1. LaBrI2 (space group Cmcm), -3% biaxial strain in the (010) plane: HSE06+D3 volume 36.6 Å³/atom
2. orthorhombic Ba₂PdO₄ (space group Cmmm): SCAN+rVV10 volume 19.2 Å³/atom
3. gray tin (Sn): DFT-PBEsol volume 34.8 Å³/atom; vs experiment: volume 34.19 Å³/atom (diffraction)
4. In2AlAs3 (space group Cm): optPBE-vdW volume 23.6 Å³/atom
5. tetragonal ScAlN₂ (space group P4̄m2), -2% (001) biaxial strain: SCAN volume 12.2 Å³/atom
6. rhombohedral CaNi₄O₈ (space group R3̄m), +1% (0001) biaxial strain: SevenNet-l3i5 (machine-learned potential) volume 12.4 Å³/atom
7. TiNb3 (space group Immm): OFR2 volume 17.4 Å³/atom
8. PtCu5 (space group P2/m): DFT-PBEsol volume 12.0 Å³/atom
9. tetragonal Ta₂NbSb (space group P4₂/mmc): SOGGA11 volume 18.9 Å³/atom
10. BaSbAs (space group P21/m): r2SCAN+SOC volume 32.9 Å³/atom
11. rhombohedral TaS₂ (space group R3̄m), -1.6% (0001) biaxial strain: r2SCAN+rVV10 volume 19.4 Å³/atom; vs experiment: unstrained TaS2 (Fmm2): volume 35.06 Å³/atom (diffraction)
12. monoclinic Sr₄HfPbO₈ (space group P2/m): DFT-PBEsol volume 15.0 Å³/atom
13. orthorhombic BaCaSn₂O₆ (space group Imm2): DFT-r2SCAN volume 13.4 Å³/atom
14. tetragonal BaPdSi₃ (space group I4mm): DFT-r2SCAN volume 19.9 Å³/atom
15. cubic ZrRuRhGa (space group F4̄3m): PET-OMat-S (machine-learned potential) volume 15.7 Å³/atom
16. monoclinic SbSeCl (space group C2/m), +1% (100) biaxial strain: HSE06+D3 volume 28.6 Å³/atom